Calculated properties

| compound | space group | system | method | valence band maximum below the vacuum level [eV] | measured |
|---|---|---|---|---|---|
| Sr$_2$CaI$_6$ | - | sulfur incorporated on the iodine sublattice (next to 2 Ca and 1 Sr) in a sheet, 1 in every 18 substituted | HSEsol | 7.24 | - |
| In$_3$BAs$_2$Sb$_2$ | Cm, no. 8 | (010)-oriented surface, film thickness 4.2 Å | PBEsol | 4.94 | - |
| Ge6SiC | R3m | (11-20) surface, 3.8 Å film | HSE06 | 5.21 | - |
| BiInSe$_3$ | Pnma, no. 62 | (100)-oriented surface, film thickness 9.8 Å | PBEsol+D3(BJ) | 5.79 | - |
| α-Ga2O3 | R-3c | (0001) surface, 4.5 Å film | PBEsol | 6.21 | - |
| MgCdZn$_3$Te$_5$ | Cm, no. 8 | (010)-oriented surface, film thickness 4.4 Å | r²SCAN | 5.72 | - |
| Ca$_2$PN$_3$ | Cmce, no. 64 | (001)-oriented surface, film thickness 5.6 Å | r²SCAN | 4.19 | - |
| BaCa2P2 | P-3m1 | (10-11) surface, 7.2 Å film | r²SCAN | 3.44 | - |
| Sc$_2$BiSe | R3m, no. 160 | (11$\bar{2}$0)-oriented surface, film thickness 7.8 Å | MS-PBEl | 3.68 | - |
| LuTeH | P$\bar{6}$m2, no. 187 | (11$\bar{2}$0)-oriented surface, film thickness 5.8 Å | r²SCAN+D3(BJ)-ATM+SOC | 4.61 | - |
| Ag3PTe4 | Pmn21 | (110) surface, 11.3 Å film | GAM | 4.82 | - |
| SrAs2O6 | P63/mcm | (10-11) surface, 7.9 Å film | r²SCAN+D3(BJ) | 7.32 | - |
| dicopper oxide | Cmcm, no. 63 | (100)-oriented surface, film thickness 3.7 Å | HSE06 | 5.71 | Cu2O (Pn-3m): ionisation energy 5.15 eV (photoemission threshold) |
| silver metaborate | C2/c, no. 15 | (001)-oriented surface, film thickness 11.4 Å | TASK | 6.28 | - |
| RbKNaSb | P$\bar{3}$m1, no. 164 | (10$\bar{1}$0)-oriented surface, film thickness 9.7 Å | HSE06 | 2.52 | - |
| ScIn4N5 | I4/m | (100) surface, 14.6 Å film | HSE06 | 4.71 | - |
| VPO5 | - | neutral V-on-P antisite in a sheet, 28-atom cell | HSE06 | 8.82 | - |
| SrZn$_2$P$_2$ | I4/mmm, no. 139 | (100)-oriented surface, film thickness 11.7 Å | r²SCAN | 3.86 | SrZn2P2 (P-3m1): ionisation energy 5 eV (powder, photoelectron yield spectroscopy) |
| uranyl difluoride | R$\bar{3}$m, no. 166 | 2D sheet, 4-layer slab | rVV10 | 9.02 | - |
| YHOSe | P2$_1$/m, no. 11 | (010)-oriented surface, film thickness 11.8 Å | HSE06 | 5.44 | - |
| CdHg$_2$Zn$_2$Te$_5$ | I$\bar{4}$m2, no. 119 | (100)-oriented surface, film thickness 8.9 Å | HSE06 | 5.48 | - |
| In2S | P31m | (10-10) surface, 5.7 Å film | PBEsol | 4.11 | - |
| YCr$_2$O$_6$ | P$\bar{3}$1m, no. 162 | (11$\bar{2}$0)-oriented surface, film thickness 9.8 Å | HSE12s | 7.74 | - |
| sodium hexafluoroscandate | P2$_1$/c, no. 14 | (001)-oriented surface, film thickness 16.2 Å | LDA | 7.81 | - |